Crystal & Space group & Functional & Remark & V/N [Å^3/atom] & measured \\
\hline
CsGeI3 & R3m & HSEsol & - & 42 & volume 42.79 Å³/atom (293 K, diffraction) \\
KIn(TeO₃)₂ & Pnma & r2SCAN0 & - & 16 & volume 16.01 Å³/atom (298 K, diffraction) \\
siderite (FeCO3) & R-3c & vdW-DF-cx & - & 10 & volume 9.75 Å³/atom (diffraction) \\
HoFeO3 & Pnma & r2SCAN+rVV10 & - & 11 & volume 11.22 Å³/atom (diffraction) \\
B2 ScAl & - & PET-MAD (a learned potential that was trained on r2SCAN), at its own relaxed structure and not DFT's & - & 19 & - \\
CsCl-type TiOs & - & LAK & - & 15 & volume 14.47 Å³/atom (diffraction) \\
vysotskite (PdS) & P4₂/m & BEEF-vdW & - & 18 & volume 17.08 Å³/atom (diffraction) \\
CaGeO₃ perovskite & Pnma & HSEsol & - & 10 & volume 10.32 Å³/atom (diffraction) \\
α-MoSi₂ & I4/mmm & revTPSS & - & 13 & volume 13.42 Å³/atom (diffraction) \\
half-Heusler LuPtBi & - & rVV10 & - & 25 & - \\
BaAg₂SnS₄ & I222 & vdW-DF3-opt2 & - & 25 & volume 24.78 Å³/atom (diffraction) \\
AlBr3 & P21/c & PBEsol & it relaxed far from the starting structure & 39 & volume 33.86 Å³/atom (diffraction) \\
Co2MnGe & Fm-3m & r2SCANh & - & 11 & - \\
rhombohedral B₄C & R-3m & MACE-MPA-0 (a learned potential that was trained on PBE), at its own relaxed structure and not DFT's & - & 7 & - \\
KOs2O6 & Fd-3m & r2SCAN+D3 & - & 14 & volume 14.25 Å³/atom (diffraction) \\
K₂O₂ & Cmce & PET-MAD (a learned potential that was trained on r2SCAN), at its own relaxed structure and not DFT's & - & 19 & volume 19.10 Å³/atom (diffraction) \\